First-principles data

Task: estimate the PBE result for hexagonal HfN2W (No. 187).
Answer: volume 11 Å³ per atom

Task: estimate the LDA result for trigonal HfTe2 (No. 164).
Answer: volume 28 Å³ per atom

Task: estimate the PBE result for Cd3Hg2SeTe4 (I-4m2).
Answer: volume 35 Å³ per atom

Task: estimate the PBE result for trigonal B2NP (No. 156).
Answer: volume 9 Å³ per atom

Task: estimate the PET-MAD-S 1.6 (machine-learned potential) result for cubic ordered Mg0.75Zn0.25Se (No. 215).
Answer: volume 25 Å³ per atom

Task: estimate the PBEsol result for hexagonal Hg6ScZr (No. 187).
Answer: volume 21 Å³ per atom

Q: What does PET-OMat-S+D3(BJ) (machine-learned potential) give for CrI2 (Cmc21)?
A: The volume is 32 Å³ per atom.
In the lab, it shows a volume of 33.43 Å³/atom (diffraction).

Task: estimate the MACE-MPA-0 (machine-learned potential) result for monoclinic Hf2NbO8W (No. 6).
Answer: volume 13 Å³ per atom

Task: estimate the PET-OMat-S (machine-learned potential) result for rammelsbergite (As2Ni) (No. 58).
Answer: volume 17 Å³ per atom
Measurements on it find a volume of 16.29 Å³/atom (diffraction).

Task: estimate the PET-MAD-S 1.6 (machine-learned potential) result for zinc blende GaSb (No. 216).
Answer: volume 29 Å³ per atom

Task: estimate the PET-OMat-S (machine-learned potential) result for K2PdCl4 (P4/mmm).
Answer: volume 31 Å³ per atom
Experiment gives K2PdCl4 (P4/mmm) a volume of 28.77 Å³/atom (diffraction).

Q: What does PBEsol give for rhombohedral Li2NbO6Ta (No. 146)?
A: The volume is 10 Å³ per atom.

Q: What does LDA give for hexagonal BrMoP (No. 186)?
A: The volume is 18 Å³ per atom.

Q: What does PBE+D3(BJ) give for ScSbSeTe2 (Cm)?
A: The volume is 27 Å³ per atom.

Q: What does SevenNet-0 (machine-learned potential) give for monoclinic HfN6Nb5 (No. 12)?
A: The volume is 11 Å³ per atom.

Task: estimate the MACE-MPA-0 (machine-learned potential) result for tetragonal ordered Cs0.5Rb0.5Cl (No. 123).
Answer: volume 35 Å³ per atom